- Bh CoPt [P-6m2]: r2SCAN meta-GGA magnetization M 1.15 μB per atom; vs observed: CoPt (tetragonal, P4/mmm): saturation moment per atom 1.18 μB (low temperature)
- C5 N8 Sn1 [I-4, No. 82], 9 GPa: GGA-PBE theoretical minimum direct band gap 1.360 eV
- C2 Hf1 Si1 [P6₃mc, No. 186]: GGA-PBE cell volume per atom 13.4 Å3/atom
- Bi3 Ge1 S7 Sb1 [P3m1, No. 156], -1% biaxial strain parallel to (0001): rev-vdW-DF2 lattice strain perpendicular to the (0001) planes 1.012 %
- Al1 Ge1 Nb1 O8 Si1 [I-4m2, No. 119]: HSE06+D3(BJ) theoretical band gap E_g 5.11 eV
- RuCoPtNi [Pmmm]: PET-OMat-S (machine-learned potential) (remark: without LO-TO splitting) top zone-centre optical mode 231 cm⁻¹
- W3MoS8 [P-6m2], +1% uniaxial strain along [1-100], other dimensions held: PBE+D3(BJ) ΔE vs. the undeformed cell 1.315 meV per atom, uniaxial stress (+ tensile, − compressive) 2.393 GPa
- LuTaO4 [C2]: MACE-MPA-0 (machine-learned potential) cell volume per atom 12.8 Å3/atom; vs observed: LuTaO4 (P2/c): volume 11.92 Å³/atom (diffraction)
- Ag1 Co2 Cu1 [P2/m, No. 10], +0.75% biaxial strain parallel to (001): GGA-PBEsol theoretical band gap E_g 0.00 eV
- PbCdSn2S4 [C2/m]: GGA-PBEsol cell volume per atom 23.4 Å3/atom
- Al4 Cu1 Ir1 [P4/mmm, No. 123]: MACE-MPA-0 (machine-learned potential) bulk modulus 118 GPa
- Mg2 O5 Zn3 [Imm2, No. 44]: GGA-PBEsol softest optical mode frequency at q = 0 (negative if unstable) 77.85 cm⁻¹
- InAlS3 [Cm], -3% uniaxial strain along [010]: PBE+D3(BJ) cell volume per atom 20.3 Å3/atom
- Co3 Ge1 Si2 Ti3 [P-6, No. 174], uniaxial [1-100] strain of +2.4%: DFT-LDA mean strain normal to the load axis -0.710 %
- GaAlO3 [Cm], -0.8% biaxial strain in the (001) plane: vdW-DF-C09 hole effective mass (harmonic mean over directions) 3.663 m_e
- Mn1 O3 Zn1 [R32, No. 155], +3% biaxial (0001) strain at constant perpendicular cell length: GGA-PBEsol (remark: doubtful) hole effective mass (harmonic mean over directions) 5.244 m_e, ΔE vs. the undeformed cell 24.47 meV per atom
- Al1 In1 Sb2 [P3m1, No. 156], +2% strain along [11-20], no Poisson relaxation: DFT-LDA hole effective mass (harmonic mean over directions) 0.079 m_e, ΔE vs. the undeformed cell 3.359 meV per atom, uniaxial stress (+ tensile, − compressive) 1.704 GPa
- Cd2 S1 Se1 [P4/mmm, No. 123], +2% biaxial (001) strain at constant perpendicular cell length: GGA-PBEsol average nearest-neighbour interatomic distance 2.765 Å, shortest Cd nearest-neighbour distance 2.765 Å, distance from cadmium to the furthest atom in its first coordination sphere 2.817 Å
- C3 Nb2 Ta1 [Immm, No. 71], -1.2% biaxial strain parallel to (100): PW91 N(E) within ~0.2 eV of E_F 0.333 states/eV per atom
- NaZnSb [P4/nmm]: GGA-PBE (remark: doubtful) N(E) within ~0.2 eV of E_F 0.116 states/eV per atom
- Mg1 Nb1 O6 Ta1 [P4₂nm, No. 102]: mBJ hole effective mass (harmonic mean over directions) 2.198 m_e
- As1 B5 P3 Sb1 [R3m, No. 160]: GFN1-xTB (tight binding) bulk modulus 154 GPa
- Mo1 S2 Se2 W1 [Cm, No. 8], -1.5% biaxial strain parallel to (100): r2SCAN+D3(BJ) distance from sulfur to the furthest atom in its first coordination sphere 2.405 Å, lattice strain perpendicular to the (100) planes 0.873 %
- strontium zirconate [P4mm, No. 99]: r2SCAN meta-GGA (remark: doubtful) hole effective mass (harmonic mean over directions) 1.633 m_e